Q: What does r²SCAN+rVV10 give for Sn<sub>4</sub>Ge<sub>3</sub> [#12] ((010)-plane biaxial strain: +2.4%)?
A: The DOS near E<sub>F</sub> (about ±0.2 eV) is 0.479 states/eV per atom.

Task: estimate the r²SCAN result for TiWSi4 [Amm2].
Answer: DOS near E<sub>F</sub> (about ±0.2 eV) 0.523 states/eV per atom

Task: estimate the PBEsol result for a two-dimensional (2D) nanosheet of Zr<sub>2</sub>S<sub>2</sub>SeTe (keeping the Mo<sub>2</sub>S<sub>2</sub>SeTe lattice).
Answer: DOS near E<sub>F</sub> (about ±0.2 eV) 0.772 states/eV per atom

Task: estimate the vdW-DF-cx result for CrMoTe<sub>4</sub> [#187] (+0.75% [11-20]/[1-100] shear strain).
Answer: DOS near E<sub>F</sub> (about ±0.2 eV) 0.378 states/eV per atom, DOS spin polarization near E<sub>F</sub> 78.01 % and largest local magnetic moment (spin contribution) 2.380 μ_B

Task: estimate the PBEsol result for AlNaSi [#129] (keeping the NaAlGe lattice) (remark: doubtful).
Answer: DOS near E<sub>F</sub> (about ±0.2 eV) 0.136 states/eV per atom

Task: estimate the PBE result for L10 PtNi.
Answer: DOS near E<sub>F</sub> (about ±0.2 eV) 1.470 states/eV per atom, ⟨v<sub>F</sub>⟩ 3.177 10⁵ m/s, DOS spin polarization near E<sub>F</sub> -43.28 % and largest local magnetic moment (spin contribution) 0.687 μ_B
Experimentally, Ni0.5Pt0.5 (alloy, Fm-3m) has an ordered moment of 0.28 μB (for Ni, magnetic diffuse neutron scattering).

Task: estimate the r²SCAN+D3(BJ) result for ReWS<sub>2</sub>Te<sub>2</sub> [#187].
Answer: DOS near E<sub>F</sub> (about ±0.2 eV) 0.274 states/eV per atom

Task: estimate the PBEsol result for NiSi [#59] (+1.2% [010] uniaxial strain).
Answer: DOS near E<sub>F</sub> (about ±0.2 eV) 0.275 states/eV per atom, ⟨v<sub>F</sub>⟩ 5.775 10⁵ m/s, elastic strain energy 0.400 meV/atom and uniaxial stress (tension positive) 0.957 GPa

Task: estimate the LDA result for AlCu [#156].
Answer: DOS near E<sub>F</sub> (about ±0.2 eV) 0.294 states/eV per atom

Q: What does PBE give for rhombohedral Sb [#166] (remark: doubtful)?
A: The DOS near E<sub>F</sub> (about ±0.2 eV) is 0.086 states/eV per atom.

Q: What does r²SCAN give for Pt2Sb3 [P63/mmc] (remark: doubtful)?
A: The DOS near E<sub>F</sub> (about ±0.2 eV) is 0.554 states/eV per atom.

Q: What does revTPSS give for VTaTiSi<sub>6</sub> [#3] (+1% [010] uniaxial strain)?
A: The DOS near E<sub>F</sub> (about ±0.2 eV) is 0.301 states/eV per atom.

Q: What does PBE+D3(BJ) give for ZnSn<sub>2</sub>CuO<sub>4</sub> [#107]?
A: The DOS near E<sub>F</sub> (about ±0.2 eV) is 0.216 states/eV per atom.

Q: What does PBEsol give for NiZrSi<sub>4</sub> [#166] (keeping the TiNiSi<sub>4</sub> lattice)?
A: The DOS near E<sub>F</sub> (about ±0.2 eV) is 0.242 states/eV per atom.

Q: What does SCAN give for Fe2OS [R-3m] (on the lattice of Co2OS) (remark: doubtful)?
A: The DOS near E<sub>F</sub> (about ±0.2 eV) is 0.439 states/eV per atom.

Task: estimate the PBE result for Ga<sub>3</sub>Ta [#139].
Answer: DOS near E<sub>F</sub> (about ±0.2 eV) 0.215 states/eV per atom and ⟨v<sub>F</sub>⟩ 3.717 10⁵ m/s

Q: What does r²SCAN give for VInGe<sub>2</sub> [#160]?
A: The DOS near E<sub>F</sub> (about ±0.2 eV) is 0.461 states/eV per atom and the ⟨v<sub>F</sub>⟩ is 4.577 10⁵ m/s.

Q: What does PBE give for NbSc<sub>2</sub>BaO<sub>6</sub> [#155] (keeping the SrSc<sub>2</sub>NbO<sub>6</sub> lattice)?
A: The DOS near E<sub>F</sub> (about ±0.2 eV) is 0.528 states/eV per atom.

Task: estimate the LDA result for SnBi2S6 [R3] (-1% biaxial strain in the (0001) plane).
Answer: DOS near E<sub>F</sub> (about ±0.2 eV) 0.473 states/eV per atom

Q: What does PBEsol give for SiGe [#194]?
A: The DOS near E<sub>F</sub> (about ±0.2 eV) is 0.364 states/eV per atom, the ⟨v<sub>F</sub>⟩ is 11.15 10⁵ m/s, the polycrystalline shear modulus in the Voigt-Reuss-Hill approximation is 28.09 GPa, the Hill-averaged Young's modulus is 75.57 GPa and the total-energy difference E − E_Cm is 264.2 meV/atom.

Q: What does r²SCAN give for CsCl-type AgLi?
A: The DOS near E<sub>F</sub> (about ±0.2 eV) is 0.273 states/eV per atom.

Task: estimate the r²SCAN+rVV10 result for NbSe<sub>2</sub> [#194].
Answer: DOS near E<sub>F</sub> (about ±0.2 eV) 0.885 states/eV per atom

Q: What does PBE give for TaHfPb<sub>2</sub>O<sub>6</sub> [#123]?
A: The DOS near E<sub>F</sub> (about ±0.2 eV) is 0.365 states/eV per atom.

Q: What does LDA give for SnSi<sub>2</sub> [#164]?
A: The DOS near E<sub>F</sub> (about ±0.2 eV) is 0.313 states/eV per atom.

Task: estimate the PBEsol result for ZnPtMg<sub>2</sub> [#123].
Answer: DOS near E<sub>F</sub> (about ±0.2 eV) 0.291 states/eV per atom

Q: What does PBE give for Co3Ag3In2Bi2 [Pmm2]?
A: The DOS near E<sub>F</sub> (about ±0.2 eV) is 0.502 states/eV per atom, the DOS spin polarization near E<sub>F</sub> is -33.70 % and the largest local magnetic moment (spin contribution) is 1.252 μ_B.

Task: estimate the SCAN result for Pb<sub>2</sub>SiC [#25].
Answer: DOS near E<sub>F</sub> (about ±0.2 eV) 0.321 states/eV per atom and ⟨v<sub>F</sub>⟩ 8.810 10⁵ m/s

Q: What does PBE give for VTa2NbN4 [P3m1]?
A: The DOS near E<sub>F</sub> (about ±0.2 eV) is 0.360 states/eV per atom.

Task: estimate the LDA result for L10 NiFe.
Answer: DOS near E<sub>F</sub> (about ±0.2 eV) 0.670 states/eV per atom, ⟨v<sub>F</sub>⟩ 4.410 10⁵ m/s, DOS spin polarization near E<sub>F</sub> -29.10 % and largest local magnetic moment (spin contribution) 2.500 μ_B
In experiments on Fe0.5Ni0.5 (alloy, Fm-3m), the ordered moment is 2.6 μB (for Fe, neutron diffraction and magnetometry).

Task: estimate the vdW-DF-C09 result for SnNiCuAg [#25] (-3% [001] uniaxial strain).
Answer: DOS near E<sub>F</sub> (about ±0.2 eV) 0.456 states/eV per atom

Task: estimate the WC result for Fe<sub>2</sub>LaBaO<sub>6</sub> [#225] (-1% [111] uniaxial strain).
Answer: DOS near E<sub>F</sub> (about ±0.2 eV) 0.315 states/eV per atom, DOS spin polarization near E<sub>F</sub> -42.21 % and largest local magnetic moment (spin contribution) 2.873 μ_B

Task: estimate the WC result for hcp Co [#194] ((0001)-plane biaxial strain: -0.8%).
Answer: DOS near E<sub>F</sub> (about ±0.2 eV) 0.830 states/eV per atom, DOS spin polarization near E<sub>F</sub> -63.34 % and largest local magnetic moment (spin contribution) 1.587 μ_B
In experiments on unstrained Co (P63/mmc), the ordered moment is 1.71 μB (powder, for Co).